First-principles data

| Crystal | Space group | System | Method | Remark | Result | expt. |
|---|---|---|---|---|---|---|
| cesium scandium sulfide (CsScS2) | R-3m, No. 166 | - | AM05 | - | computed widest gap near the Fermi level 1.600 eV; computed gap between filled and empty levels 1.600 eV | - |
| gamma-GaSe | R3m | - | HSE06 | - | computed widest gap near the Fermi level 1.622 eV; computed gap between filled and empty levels 1.622 eV | band gap = 2.1 eV (Photoluminescence) |
| silver zinc indium sulfide (AgZn2InS4) | I-42m, No. 121 | Se_S defect, 1 in 16 | HSE06 | - | computed widest gap near the Fermi level 2.105 eV; computed gap between filled and empty levels 2.105 eV | undoped Ag0.5In0.5ZnS2 (alloy): optical gap = 1.95 eV (solid solution of ZnS and AgInS2) |
| LaTaN2O | Pmc2_1, No. 26 | neutral Vac_Ta defect, 40-atom cell | PBE0 | doubtful: the moment doesn't fit the electron count, so bands are partly filled on this k-mesh | computed widest gap near the Fermi level 0.509 eV; computed gap between filled and empty levels 0.000 eV; net spin moment of the cell 4 μB; largest spin moment on one atom 1.038 μB | undoped LaTaN2O (perovskite): optical gap = 2.0 eV (powder, 298 K, diffuse reflectance onset) |
| magnesium tantalum sulfide (MgTa2S4) | Imm2, No. 44 | neutral S_Mg defect, 35-atom cell | r²SCAN | - | computed widest gap near the Fermi level 0.771 eV; computed gap between filled and empty levels 0.000 eV | - |
| 4H-zinc(II) sulfide | - | - | HSE06 | - | computed widest gap near the Fermi level 3.423 eV; computed gap between filled and empty levels 3.423 eV | band gap = 3.85 eV (4H) |
| ordered In0.5Ga0.5N | R3m, No. 160 | neutral In_Ga defect, 28-atom cell | HSE06@PBE | - | computed widest gap near the Fermi level 1.143 eV; computed gap between filled and empty levels 1.143 eV | In0.5Ga0.5N (alloy, wurtzite, P63mc): band gap = 1.75 eV (film, 295 K, optical absorption) |
| KNaSn2Cl6 | R3 | - | TASK | - | computed widest gap near the Fermi level 4.633 eV; computed gap between filled and empty levels 4.633 eV | - |
| magnesium yttrium bismuth oxide (Mg2YBiO6) | R3, No. 146 | neutral Vac_O defect (site 2 of 2), 40-atom cell | HSE06 | - | computed widest gap near the Fermi level 1.869 eV; computed gap between filled and empty levels 1.550 eV | - |
| Pb5CdSe3Te3 | P1, No. 1 | neutral Te_Pb defect (next to 5 Se and 1 Te), 24-atom cell | HSE06 | - | computed widest gap near the Fermi level 0.932 eV; computed gap between filled and empty levels 0.932 eV | - |
| SrCaCr2O8 | I-4m2 | neutral Cr vacancy (site 1 of 2), 36-atom cell | r2SCAN+rVV10 | - | computed widest gap near the Fermi level 1.813 eV; computed gap between filled and empty levels 1.813 eV | - |
| BaClBr | Pnma, No. 62 | neutral Vac_Ba defect, 24-atom cell | r²SCAN | doubtful | computed widest gap near the Fermi level 2.803 eV | - |